Computed values

Al8P4As3Sb (P3m1), ε_[11-20] = -0.75%, uniaxial by HLE17 -> theoretical direct band gap 1.138 eV
potassium titanium chloride K2TiCl6 (P-3m1) by HSE06 -> theoretical direct band gap 3.358 eV
K3As (P63/mmc), on the lattice of K3P by r2SCAN -> theoretical direct band gap 0.700 eV
calcium gold arsenide Ca2AuAs (Fm-3m) by M06 -> theoretical direct band gap 0.772 eV
magnesium indium oxide Mg3In2O6 (R3m) by HSE06 -> theoretical direct band gap 3.089 eV
barium lutetium oxide Ba3Lu4O9 (R32), +1% isotropic strain within the (0001) plane by M06-SX -> theoretical direct band gap 4.681 eV [measured: unstrained Ba3Lu4O9 (R3): band gap = 5.64 eV (powder, diffuse reflectance)]
magnesium tin zinc telluride MgSnZn2Te4 (I-4) by HSE12+SOC -> theoretical direct band gap 1.910 eV, direction-averaged hole mass mh (harmonic mean) 0.576 mₑ
indium gallium zinc oxide InGaZnO4 (R3m), (0001) biaxial strain, ε∥ = +2%, ε⊥ = 0 by HSE06 -> theoretical direct band gap 2.804 eV [measured: unstrained InGaZnO4 (R-3m): band gap = 3.5 eV (single crystal)]
InAl4P3As2 (R3m), under 4.5 GPa by PBEsol+D3(BJ) -> theoretical direct band gap 1.877 eV
scandium selenide Sc2Se3 (P-3m1) by HSE06+D3(BJ) -> theoretical direct band gap 2.798 eV, direction-averaged hole mass mh (harmonic mean) 0.653 mₑ [measured: Sc2Se3 (Fddd): band gap = 2.13 eV]
Al4N3P (P-43m), under 4 GPa by revPBE0 (remark: doubtful) -> theoretical direct band gap 1.405 eV
scandium aluminum nitride ScAlN2 (P4/mmm), -1.2% isotropic strain within the (001) plane by LDA -> theoretical direct band gap 0.539 eV
Li2SnGeS4 (I-42m) by PBEsol -> theoretical direct band gap 1.763 eV
ScSeF (C2/m), (001) biaxial strain, ε∥ = +2.25%, ε⊥ = 0 by GW (G0W0 from r2SCAN) -> theoretical direct band gap 3.375 eV
Ag3VSSe3 (R3m) by DD-r2SCANH -> theoretical direct band gap 2.217 eV
hafnium titanium tin carbide HfTiSn2C4 (P3m1), -2% isotropic strain within the (11-20) plane by DD-RSH-CAM+SOC -> theoretical direct band gap 2.020 eV
sodium hafnium nitride NaHf2N3 (P-3m1) by HSE06 -> theoretical direct band gap 3.778 eV
zinc gallium tin oxide ZnGa2SnO6 (P-3m1) by r2SCAN+D3(BJ) -> theoretical direct band gap 0.185 eV
Cd4HgS3Se2 (Imm2) by r2SCAN0 -> theoretical direct band gap 2.257 eV
barium vanadium oxide Ba3V2O8 (R-3m) by DD-r2SCANH -> theoretical direct band gap 6.835 eV [measured: band gap = 3.8 eV (powder, diffuse reflectance)]
Hg6S5Se (P31m), on the lattice of Cd6S5Se by HSE12 -> theoretical direct band gap 0.729 eV
F (R-3m) by HLE17 (remark: doubtful: the result may owe much to the strain of another method's geometry) -> theoretical direct band gap 3.867 eV
potassium cadmium phosphide K4CdP2 (R-3m) by GW (G0W0 from PBEsol) -> theoretical direct band gap 1.870 eV
ZrNH (F-43m) by r2SCAN -> theoretical direct band gap 2.267 eV
indium aluminum chloride InAlCl6 (C2), (001) biaxial strain, ε∥ = +1%, ε⊥ = 0 by HSE06+D3 -> theoretical direct band gap 5.338 eV, strain energy per atom 0.944 meV/atom, mean in-plane normal stress in the tension-positive convention 0.746 GPa
Ge7S5SeTe (R3m) by PBE0 (remark: doubtful: it relaxed to a cell whose proportions differ from the given one's by over 8%) -> theoretical direct band gap 1.478 eV
CdS (P42/mnm), -1.2% uniaxial strain along [110] by DD-r2SCANH+SOC -> theoretical direct band gap 2.841 eV [measured: unstrained CdS (P63mc): band gap = 2.42 eV (bulk)]
strontium oxide SrO (P63/mmc) by HSE06 -> theoretical direct band gap 4.490 eV [measured: SrO (NaCl type, Fm-3m): smallest direct gap = 5.79 eV (single crystal, 2 K, direct gap at X point)]
hafnium selenide HfSe2 (R-3m), under 2 GPa by MS2 -> theoretical direct band gap 1.526 eV [measured: HfSe2 (1T, P-3m1) at ambient pressure: smallest direct gap = 2.02 eV (reflectivity)]
HfZrO4 (I-4m2) by HSE06 -> theoretical direct band gap 5.737 eV
tin platinum selenide Sn2PtSe6 (P-3m1) by r2SCAN+rVV10 -> theoretical direct band gap 1.239 eV
BaZnOSe (P63mc), fixed BaZnOS cell by PBEsol -> theoretical direct band gap 2.259 eV